orthorhombic CdMgBr2I2 in Pmm2, #25, substitutional S impurity at the I site (next to 2 Cd), 1 in 8; PBE+D3(BJ); lattice parameter a: 4.187 Å; lattice constant b: 4.170 Å; c lattice constant: 12.02 Å; avg. dopant–NN distance (2 neighbors): 2.479 Å; change in cell volume per atom: -2.250 %
tetragonal Ga3P2Bi in I-4m2, #119; DFT (PBE); lattice parameter a: 4.101 Å; c lattice constant: 17.51 Å
hexagonal CaGa2 in P63/mmc, #194; DFT (PBE); lattice parameter a: 4.519 Å; c lattice constant: 7.382 Å [measured: a = 4.471, c = 7.392 Å (Guinier powder XRD)]
germanium(II) sulfide, two-dimensional crystal; DFT-LDA; lattice parameter a: 3.792 Å; average nearest-neighbor distance: 2.340 Å; thickness d from the bottommost to the topmost atom: 2.340 Å; average distance between Ge and its 5 nearest neighbours: 2.613 Å
trigonal Co4Cu3 in P3m1, #156, substitutional Ni impurity at the Cu site (site 5 of 6), 16.7% Ni; DFT (PBEsol); lattice parameter a: 2.467 Å; avg. dopant–NN distance (12 neighbors): 2.471 Å; change in cell volume per atom: -0.612 %
tetragonal KO4Br in I41/a, #88, substitutional Na impurity at the K site, 1 in 4; DFT (PBEsol); lattice parameter a: 5.440 Å; c lattice constant: 12.90 Å; avg. dopant–NN distance (8 neighbors): 2.745 Å; change in cell volume per atom: -3.502 %
TaNb2Ru9 in P4/mmm; DFT (PBE); lattice parameter a: 3.892 Å; c lattice constant: 11.69 Å
As4P3I3, sheet; DFT (PBE); lattice parameter a: 3.838 Å; lattice constant b: 9.008 Å; average nearest-neighbor distance: 2.541 Å; thickness d from the bottommost to the topmost atom: 6.126 Å; average distance between As and its 3 nearest neighbours: 2.510 Å
B4As3Sb in Cm, Si substituting for As (site 1 of 3), 16.7% Si; DFT (r2SCAN); lattice parameter a: 11.52 Å; lattice constant b: 3.448 Å; c lattice constant: 5.988 Å; avg. dopant–NN distance (4 neighbors): 2.041 Å; change in cell volume per atom: -0.974 %
In2Ga4P3Sb3 in Pmm2, Sn substituting for In, 1 in 4; DFT (r2SCAN); lattice parameter a: 4.179 Å; lattice constant b: 12.97 Å; c lattice constant: 5.792 Å; avg. dopant–NN distance (4 neighbors): 2.754 Å; change in cell volume per atom: 0.295 %
rhombohedral barium titanium oxide in R3m, #160, substitutional N impurity at the O site, 16.7% N; DFT (PBEsol); lattice parameter a: 5.680 Å; c lattice constant: 6.957 Å; average distance from the dopant site to its nearest neighbor: 2.039 Å; change in cell volume per atom: 1.073 %
cubic ThAl2 in Fd-3m, #227, substitutional Ni impurity at the Al site, 1 in 16; DFT (r2SCAN); lattice parameter a: 7.988 Å; avg. dopant–NN distance (6 neighbors): 2.727 Å; change in cell volume per atom: -1.759 %
orthorhombic VPtNi in Imm2, #44; DFT (PBE); lattice parameter a: 2.688 Å; lattice constant b: 3.658 Å; c lattice constant: 8.021 Å; mass per unit volume: 12.83 g/cm^3; average nearest-neighbor distance: 2.606 Å; shortest interatomic contact: 2.595 Å
trigonal Ti3Ta3Ru4Cu2 in P-3m1, #164, substitutional Sc impurity at the Ti site (14-fold site), 8.33% Sc; DFT (r2SCAN); lattice parameter a: 4.385 Å; c lattice constant: 10.81 Å; avg. dopant–NN distance (14 neighbors): 2.904 Å; change in cell volume per atom: 0.513 %
trigonal Hf3TaNb2N6 in P3m1, #156, substitutional Ti impurity at the Hf site (site 1 of 3), 1 in 12; DFT-LDA; lattice parameter a: 3.007 Å; c lattice constant: 16.25 Å; avg. dopant–NN distance (6 neighbors): 2.167 Å; change in cell volume per atom: -0.736 %
NaCl-type sodium iodide; DFT (PBEsol); lattice parameter a: 6.392 Å [measured: a = 6.475 Å (rock salt)]
gray selenium (Se), substitutional Te dopant, 1.85% Te; PBE+D3(BJ); lattice parameter a: 4.062 Å; c lattice constant: 5.139 Å; avg. dopant–NN distance (2 neighbors): 2.623 Å; change in cell volume per atom: 0.895 %
tetragonal RbGa3 in I-4m2, #119; DFT (PBE); lattice parameter a: 6.431 Å; c lattice constant: 15.24 Å; mass per unit volume: 4.657 g/cm^3; average nearest-neighbor distance: 2.853 Å; average distance between Rb and its 16 nearest neighbours: 3.787 Å [measured: a = 6.315 Å (single crystal, single-crystal X-ray diffraction)]
SrGa2In2 in Imm2; DFT (PBE); lattice parameter a: 4.582 Å; lattice constant b: 4.890 Å; c lattice constant: 11.60 Å; mass per unit volume: 5.835 g/cm^3; average nearest-neighbor distance: 2.886 Å; shortest interatomic contact: 2.684 Å
hexagonal TaNbVN3 in P-6, #174; DFT (PBEsol); lattice parameter a: 5.083 Å; c lattice constant: 2.808 Å
orthorhombic PdSeS in Pca21, #29; rev-vdW-DF2; lattice parameter a: 5.777 Å; lattice constant b: 5.686 Å; c lattice constant: 7.375 Å
chalcopyrite copper indium disulfide in I-42d, #122; DFT (PBE); lattice parameter a: 5.581 Å; c lattice constant: 11.22 Å [measured: a = 5.545, c = 11.08 Å (chalcopyrite, 300 K)]
tetragonal copper iron diselenide in P-42m, #111; DFT (PBEsol); lattice parameter a: 5.346 Å; c lattice constant: 5.328 Å
orthorhombic VNbO4 in Cmmm, #65; DFT (PBEsol); lattice parameter a: 6.571 Å; lattice constant b: 6.662 Å; c lattice constant: 2.962 Å; mass per unit volume: 5.323 g/cm^3; average nearest-neighbor distance: 1.979 Å; average distance between V and its 6 nearest neighbours: 1.976 Å
tetragonal strontium disilicide; DFT (PBEsol); lattice parameter a: 4.385 Å; c lattice constant: 13.73 Å; mass per unit volume: 3.616 g/cm^3; average nearest-neighbor distance: 2.599 Å; shortest interatomic contact: 2.319 Å [measured: a = 4.429, c = 13.842 Å (diffraction), density 3.51 g/cm³ (α-ThSi2 type, high-pressure high-temperature synthesised form, X-ray diffraction)]
YSc2AlN4 in R3m; DFT (PBE); lattice parameter a: 3.204 Å; c lattice constant: 31.13 Å; mass per unit volume: 4.712 g/cm^3; average nearest-neighbor distance: 2.235 Å; shortest interatomic contact: 2.159 Å
Ag3NbSe4 in P-43m, P substituting for Se, 1 in 16; DFT (r2SCAN); lattice parameter a: 6.179 Å; avg. dopant–NN distance (4 neighbors): 2.424 Å; change in cell volume per atom: -0.862 %
FeB-type titanium monosilicide in Pnma, #62; DFT (PBE); lattice parameter a: 6.532 Å; lattice constant b: 3.647 Å; c lattice constant: 5.006 Å; mass per unit volume: 4.230 g/cm^3; average nearest-neighbor distance: 2.487 Å; shortest interatomic contact: 2.406 Å [measured: a = 6.55, b = 3.64, c = 4.99 Å (published cell of synthetic TiSi, on the paper's own axes), density 4.32 g/cm³ (orthorhombic, theoretical density)]
SnGeSiN4 in Cm, Sb substituting for Sn, 1 in 4; DFT (PBE); lattice parameter a: 10.27 Å; lattice constant b: 6.049 Å; c lattice constant: 5.940 Å; avg. dopant–NN distance (6 neighbors): 2.112 Å; change in cell volume per atom: 0.929 %
In3PSb2 in P3m1; DFT (PBE); lattice parameter a: 4.534 Å; c lattice constant: 11.13 Å
tetragonal ordered Hf0.5Ti0.5O2 in I-4m2, #119, substitutional N impurity at the O site (next to 1 Hf and 2 Ti), 1 in 20; DFT (PBE); lattice parameter a: 3.927 Å; c lattice constant: 10.16 Å; avg. dopant–NN distance (3 neighbors): 2.096 Å; change in cell volume per atom: 0.426 %
trigonal Al5GaN6 in P31m, #157, substitutional C impurity at the N site (site 2 of 3), 16.7% C; DFT (PBE); lattice parameter a: 5.517 Å; c lattice constant: 5.078 Å; avg. dopant–NN distance (4 neighbors): 1.983 Å; change in cell volume per atom: 3.119 %